{"compound": "HgV2P2O10", "space_group": "Fdd2", "method": "PBE+U", "net magnetic moment [μB per atom]": 0.13}
{"compound": "L10 iron platinum", "system": "under biaxial strain of +1% in the (001) plane", "method": "DFT-PBEsol", "net magnetic moment [μB per atom]": 1.63, "lab value": "unstrained FePt (P4/mmm): net moment 1.7 μB/atom"}
{"compound": "nickel", "space_group": "I4/mmm", "method": "DFT (LDA)", "net magnetic moment [μB per atom]": 0.58, "lab value": "Ni (fcc, Fm-3m): saturation moment per atom 0.61 μB"}
{"compound": "FeNi₂Pt", "space_group": "Pmmm", "method": "r2SCAN+rVV10", "net magnetic moment [μB per atom]": 1.24}